First-principles data

Within SevenNet-l3i5 (machine-learned potential), YSc4Al2InN8 (Pm) is found to have a Voigt–Reuss–Hill shear modulus of 80.29 GPa, a polycrystalline Young's modulus (Hill) of 204.8 GPa, a maximum phonon frequency at Γ (simulation cell) of 656.3 cm⁻¹ and an excess enthalpy over a mechanical mixture of Pm YSc4In3N8 and Pm YSc4Al3N8 of 4.327 meV atom⁻¹.
Within PBE+D3(BJ), a sheet of rhombohedral Bi2Se3 (R-3m) (1L) is found to have an enthalpy of formation of -0.32 eV atom⁻¹.
Within MACE-MPA-0 (machine-learned potential), the (0001) face of InCu3O2 (R-3m) (13.1 Å thin film) is found to have a specific surface energy of 0.06 J m-2.
Within PBEsol, O substituting for F in K2PtF6 (P-3m1) (8.33% O) is found to have a total magnetic moment per cell of 1 μB and a largest on-site spin moment of 0.381 μB.
WTiO4 (Pmma) was studied in WC, where its DOS near EF (about ±0.4 eV) equals 0.346 states/eV per atom.
Within MACE-MPA-0 (machine-learned potential), sc As is found to have a B0 of 84 GPa. In experiments on As (R-3m), the bulk modulus is 41.2 GPa (single crystal, single-crystal X-ray diffraction in helium at room temperature).
Within LDA, Mo4S3Te4Se (Pm) is found to have a mean atomic volume of 21.3 Å³ per atom.
Within LDA, Ga8Se7S (P3m1) is found to have an enthalpy of formation of -0.59 eV atom⁻¹.
Cu3TaSe2S2 (Cmm2) was studied in PET-OMat-S (machine-learned potential), where its enthalpy of formation equals -0.58 eV atom⁻¹.
Within WC, Si2GeC (P-4m2) is found to have a DOS near EF (about ±0.4 eV) of 0.196 states/eV per atom.
Within rSCAN, Zn2Cd2TeSe2S (P2) (remark: doubtful: it includes the strain energy of another functional's geometry) is found to have an enthalpy of formation of -0.72 eV atom⁻¹.
A (10-11) film of Ni3S2 (roughly 12 Å in thickness, outermost Ni sites occupied by Al) was studied in PBE, where its DOS near EF (about ±0.2 eV) equals 0.543 states/eV per atom.